Computed values

AlTe (Fm-3m), +1.5% [001] uniaxial strain, lateral dimensions fixed by r²SCAN -> electronic density of states near the Fermi level (within about 0.2 eV) 0.436 states/eV per atom, average v_F 9.772 10⁵ m/s, strain energy 1.694 meV per atom, uniaxial tensile stress (negative in compression) 1.424 GPa
ilmenite-type MgGeO3 (R-3) by DD-r²SCANH -> theoretical band-gap energy 7.60 eV; vs experimental value: MgGeO3 (Pbca): optical gap 5.68 eV (polycrystal, 295 K, diffuse reflectance)
ScAl5N6 (P31m) by r²SCAN -> atomic volume 11.0 Å3/atom
Ca3CdO4 (Pmmm) by GGA-PBEsol -> minimum optical phonon frequency ω_min at the Γ point (imaginary modes negative) 106.0 cm⁻¹